crystal, symmetry, system, expt., method, remark, result
rosiaite-type PbSb2O6, -, under uniaxial strain of -0.75% in the [1-100] direction, -, HSE06@PBE, -, theoretical Eg (direct) 3.508 eV
α-cristobalite GeO2, -, -, "GeO2 (rutile, P42/mnm): band gap 4.68 eV", GW (G0W0@HSE06), -, theoretical Eg (direct) 7.197 eV
C6H7FO3, P1, at 1 GPa, -, HSE06+D3, -, theoretical Eg (direct) 6.873 eV
Pb2ZnSSe2, Cmc21, -, -, DFT (PBEsol), -, theoretical Eg (direct) 1.208 eV
InAl3S4, P63mc, -, -, HSE06+D3, -, theoretical Eg (direct) 3.195 eV
N2O, Pnma, "[001], [100] shear strain component = +2.25%", -, HSE06+D3, -, theoretical Eg (direct) 7.730 eV; mh* (harmonic average over directions) 3.648 mₑ; strain energy Es 0.123 meV per atom; shear stress 0.079 GPa
Ca2ScBiO6, R-3, -, -, TPSS, -, theoretical Eg (direct) 2.457 eV
Mg3HgZnS5, R3m, -, -, r2SCAN meta-GGA, -, theoretical Eg (direct) 1.649 eV
Al2Se3, Pna21, at 1.5 GPa, "Al2Se3 (defect wurtzite, P63mc) at ambient pressure: band gap 3.1 eV (300 K)", DFT (PBEsol), -, theoretical Eg (direct) 0.903 eV
K2CdTiO4, I-4, "[001], [110] shear strain component = +2.25%", -, GW (G0W0@r2SCAN), -, theoretical Eg (direct) 5.102 eV
In3VO7, R3m, +1% biaxial strain in the (0001) plane, -, HSE06 hybrid DFT, -, theoretical Eg (direct) 4.350 eV; strain energy Es 0.668 meV per atom; avg. in-plane stress (+ = tension) 0.945 GPa
K3SiBr7, P4/mbm, -, -, rSCAN, -, theoretical Eg (direct) 2.175 eV
Cd2HfZrN4, P2/m, -, -, r2SCAN meta-GGA, -, theoretical Eg (direct) 2.526 eV
ilmenite-type ZnSiO3, R-3, +2% biaxial (10-10) strain at constant perpendicular cell length, -, DFT (PBEsol), -, theoretical Eg (direct) 3.630 eV
K2NaGeOF5, I4mm, +2.25% biaxial (110) strain at constant perpendicular cell length, -, HSE06 hybrid DFT, -, theoretical Eg (direct) 5.232 eV; mh* (harmonic average over directions) 3.165 mₑ; strain energy Es 2.832 meV per atom; avg. in-plane stress (+ = tension) 1.773 GPa
C7H6ClNO2, P-1, -, -, HSE06+D3, -, theoretical Eg (direct) 4.730 eV
CsGeSbI6, P312, -, -, evGW0@PBEsol, -, theoretical Eg (direct) 3.768 eV
Sc3SbSe2Te4, Pm, -, -, rev-vdW-DF2, -, theoretical Eg (direct) 0.547 eV
γ-MgH2, -, "uniaxial ε_[010] = +1.6%, ε⊥ = 0", -, r2SCAN+D4, -, theoretical Eg (direct) 4.513 eV
NaLiInSbS4, P2/m, -, -, r2SCAN meta-GGA, -, theoretical Eg (direct) 1.798 eV
Ba3CaAg4Se2Te2F4, I4mm, "+2.4% biaxial strain in the (001) plane, other dimensions held", -, HSE06 hybrid DFT, -, theoretical Eg (direct) 1.846 eV; strain energy Es 7.844 meV per atom; avg. in-plane stress (+ = tension) 2.323 GPa
CaPbAg4Ge2S8, P222, -, -, vdW-DF2, doubtful: it relaxed to a cell whose proportions differ from the given one's by over 8%, theoretical Eg (direct) 0.635 eV
CH3Br, P21/c, -, -, HSE06+D3(BJ), -, theoretical Eg (direct) 5.728 eV
InGa3BP5, R3m, -, -, r2SCAN meta-GGA, -, theoretical Eg (direct) 0.405 eV
C5H3I2N, Fmm2, under uniaxial strain of +0.75% in the [100] direction, -, DD-RSH-CAM, -, theoretical Eg (direct) 5.923 eV
C14H4S12, P-1, at 2 GPa, -, PBEsol+D3(BJ), -, theoretical Eg (direct) 0.870 eV
Mg2Si2SbPAs2, P1, -, -, r2SCANh, -, theoretical Eg (direct) 1.614 eV
InSc2Al4N7, R3m, "biaxial ε∥ = -1%, (0001) plane", -, GW (G0W0@HSE06), -, theoretical Eg (direct) 2.989 eV
BaSnO3, Pm-3m, at 12 GPa, "BaSnO3 (cubic perovskite, Pm-3m) at ambient pressure: smallest direct gap 3.1 eV (single crystal, optical transmission)", r2SCAN+rVV10, -, theoretical Eg (direct) 2.827 eV
Ge2TeS3, C2, -, -, HSE06 hybrid DFT, -, theoretical Eg (direct) 2.774 eV; median energy of optical transitions 6.156 eV
Cu2BiScSe4, I-42m, -, -, AM05, -, theoretical Eg (direct) 1.200 eV
C10H14O4Pt, P-1, at 4 GPa, -, rVV10, -, theoretical Eg (direct) 2.158 eV